{"formula": "orthorhombic BeZn4SeTe4", "sg": "Imm2", "xc": "r2SCAN", "remark": "without LO-TO splitting", "highest optical phonon frequency at Γ [cm-1]": 464}
{"formula": "tetragonal Ti5MoCo4", "sg": "P4/mmm", "xc": "r2SCAN", "remark": "without LO-TO splitting", "highest optical phonon frequency at Γ [cm-1]": 338}
{"formula": "wurtz-kesterite Cu2ZnSiS4", "case": "-0.75% biaxial strain parallel to (001)", "xc": "r2SCAN", "remark": "without LO-TO splitting", "highest optical phonon frequency at Γ [cm-1]": 518}
{"formula": "rhombohedral CdGaAsTe", "sg": "R3m", "xc": "PBEsol", "remark": "without LO-TO splitting", "highest optical phonon frequency at Γ [cm-1]": 223}
{"formula": "cubic PtAg3", "sg": "Pm-3m", "case": "uniaxial [001] strain of +2%", "xc": "LDA", "remark": "without LO-TO splitting", "highest optical phonon frequency at Γ [cm-1]": 197}
{"formula": "tetragonal ordered SrS0.5Se0.5", "sg": "P4/mmm", "xc": "r2SCAN", "remark": "without LO-TO splitting", "highest optical phonon frequency at Γ [cm-1]": 183}
{"formula": "DySc4", "sg": "I4/mmm", "xc": "MACE-MPA-0 (machine-learned potential)", "remark": "without LO-TO splitting", "highest optical phonon frequency at Γ [cm-1]": 197}
{"formula": "RuO4", "sg": "I-42m", "case": "at 6 GPa", "xc": "LDA", "remark": "without LO-TO splitting", "highest optical phonon frequency at Γ [cm-1]": 972}
{"formula": "Al5As2Sb3", "sg": "R-3m", "case": "-1% biaxial strain in the (11-20) plane", "xc": "r2SCAN", "remark": "without LO-TO splitting", "highest optical phonon frequency at Γ [cm-1]": 294}
{"formula": "rhombohedral ordered BaMg1.5Zn0.5", "sg": "R-3m", "xc": "PBEsol", "remark": "without LO-TO splitting", "highest optical phonon frequency at Γ [cm-1]": 231}
{"formula": "monoclinic AuAsTe4", "sg": "C2/m", "case": "under 3 GPa pressure", "xc": "PBEsol", "remark": "without LO-TO splitting", "highest optical phonon frequency at Γ [cm-1]": 169}
{"formula": "trigonal NiCu3In2", "sg": "P-3m1", "case": "+1.2% biaxial strain parallel to (10-10)", "xc": "PBEsol", "remark": "without LO-TO splitting", "highest optical phonon frequency at Γ [cm-1]": 200}
{"formula": "cubic Ag3PS4", "sg": "P-43m", "case": "+1% biaxial strain parallel to (111)", "xc": "PET-MAD-S 1.6 (machine-learned potential)", "remark": "without LO-TO splitting", "highest optical phonon frequency at Γ [cm-1]": 470}
{"formula": "orthorhombic TiTa3", "sg": "Immm", "case": "under 8 GPa pressure", "xc": "PBEsol", "remark": "without LO-TO splitting", "highest optical phonon frequency at Γ [cm-1]": 234}
{"formula": "orthorhombic Mn2SnSe4", "sg": "Cmmm", "xc": "r2SCAN", "remark": "without LO-TO splitting", "highest optical phonon frequency at Γ [cm-1]": 231}
{"formula": "monoclinic NaLiZrSe3", "sg": "C2/m", "xc": "PET-MAD-S 1.6 (machine-learned potential)", "remark": "without LO-TO splitting", "highest optical phonon frequency at Γ [cm-1]": 281}
{"formula": "Sr2Sb2O2S3", "sg": "C2/m", "case": "-2.4% biaxial strain in the (001) plane", "xc": "PBEsol", "remark": "without LO-TO splitting", "highest optical phonon frequency at Γ [cm-1]": 629}
{"formula": "Si3GeSn2", "sg": "I-4m2", "xc": "LDA", "remark": "without LO-TO splitting", "highest optical phonon frequency at Γ [cm-1]": 377}
{"formula": "cubic Au2SnIn", "sg": "Fm-3m", "xc": "PET-OMat-S (machine-learned potential)", "remark": "without LO-TO splitting", "highest optical phonon frequency at Γ [cm-1]": 86}
{"formula": "KCdCl2Br", "sg": "P4/mmm", "xc": "PET-MAD-S 1.6 (machine-learned potential)", "remark": "without LO-TO splitting", "highest optical phonon frequency at Γ [cm-1]": 256}
{"formula": "tetragonal Bi2GeS", "sg": "I-42d", "case": "lattice parameters set to Tl2GeS values", "xc": "PBEsol", "remark": "without LO-TO splitting", "highest optical phonon frequency at Γ [cm-1]": 203}
{"formula": "tetragonal Ag2WSe4", "sg": "I-42m", "xc": "rVV10", "remark": "without LO-TO splitting", "highest optical phonon frequency at Γ [cm-1]": 269}
{"formula": "triclinic C2INO", "sg": "P-1", "xc": "HSE06+D3", "remark": "without LO-TO splitting", "highest optical phonon frequency at Γ [cm-1]": 2368}
{"formula": "NaHS", "sg": "I4/m", "xc": "PBEsol", "remark": "without LO-TO splitting", "highest optical phonon frequency at Γ [cm-1]": 2302}
{"formula": "A-type La2O3", "case": "uniaxial [1-100] strain of +2%", "xc": "PBEsol", "remark": "without LO-TO splitting", "highest optical phonon frequency at Γ [cm-1]": 439, "measured": "unstrained La2O3 (P-3m1): highest zone-centre phonon 408 cm⁻¹ (single crystal, Raman spectroscopy)"}
{"formula": "ZnHg3Se4", "sg": "R3m", "xc": "r2SCAN", "remark": "without LO-TO splitting", "highest optical phonon frequency at Γ [cm-1]": 215}
{"formula": "montroydite (HgO)", "sg": "Pnma", "case": "+2% biaxial strain in the (001) plane, other dimensions held", "xc": "PBEsol+D3(BJ)", "remark": "doubtful: it relaxed to a cell whose proportions differ from the given one's by over 8%; without LO-TO splitting", "highest optical phonon frequency at Γ [cm-1]": 474}
{"formula": "tetragonal ordered Hf0.5Zr0.5SiAs", "sg": "P4mm", "xc": "SevenNet-l3i5 (machine-learned potential)", "remark": "without LO-TO splitting", "highest optical phonon frequency at Γ [cm-1]": 302}
{"formula": "orthorhombic YSO", "sg": "Cmce", "xc": "PBEsol", "remark": "without LO-TO splitting", "highest optical phonon frequency at Γ [cm-1]": 569}
{"formula": "TaV2C2", "sg": "R-3m", "xc": "HSE06", "remark": "without LO-TO splitting", "highest optical phonon frequency at Γ [cm-1]": 675}
{"formula": "chalcopyrite CdSiAs2", "case": "-1% biaxial strain parallel to (100)", "xc": "PET-MAD-S 1.6 (machine-learned potential)", "remark": "without LO-TO splitting", "highest optical phonon frequency at Γ [cm-1]": 386}
{"formula": "orthorhombic MgSiO3", "sg": "Ibam", "case": "+1.12% [001]/[010] shear strain", "xc": "HSE06", "remark": "without LO-TO splitting", "highest optical phonon frequency at Γ [cm-1]": 1126, "measured": "unstrained MgSiO3 (R-3): highest zone-centre phonon 802 cm⁻¹ (powder, 293 K, Raman spectroscopy)"}